DFT results

LaPSe₄ in P2₁/m, No. 11 by r²SCAN+rVV10 => theoretical direct band gap 1.63 eV
CuV₂Se₄ in Fd3̄m, No. 227 by DFT (r2SCAN) => interband ε2 at 0.5 eV 45, interband ε2 at 0.75 eV 22, interband ε2 at 1 eV 15, interband ε2 at 1.25 eV 9.7, interband ε2 at 1.5 eV 5.2, interband ε2 at 2 eV 5.4
BiNF₃ in C2/c, No. 15 by r²SCAN + SOC => r²SCAN bandgap including SOC 4.96 eV
Mg₄Zn₃ in P6₃/m, No. 176 by DFT (r2SCAN) => unscreened Drude plasma frequency ħω_p 5.90 eV, lowest plasmon frequency 11.69 eV, Q_LSP (−ε′/ε″) at 633 nm 1.4, αs (opaque sample) 17 %, daylight transmittance of a 10 nm film 13 %, width of the hyperbolic region 0.00 eV
C₈H₂₀Cu₃N₂O₁₄P₄ in P1̄, No. 2 by r²SCAN+rVV10 => mean atomic volume 9.2 Å³/atom
CuSbS2 in P-1 by r²SCAN+rVV10 => formation energy per atom -0.19 eV/atom; vs expt.: CuSbS2 (Pnma): formation enthalpy -126.9 kJ/mol (powder, 298 K, EMF with a Cu+ solid electrolyte)
Na3TcCl7 in Cm by r²SCAN+rVV10 => magnetic moment 0.00 μB/atom
C₁₇H₁₃FO₂ in P1̄, No. 2 by r²SCAN+rVV10 => number of electrons in occupied 2p states per C atom 2.8, barycentre of the filled part of the C 2p band referenced to the valence band edge Ev -5.46 eV, number of electrons in occupied 1s states per H atom 0.7, barycentre of the filled part of the H 1s band referenced to the valence band edge Ev -6.41 eV, number of electrons in occupied 2p states per O atom 4.4, barycentre of the filled part of the O 2p band referenced to the valence band edge Ev -5.70 eV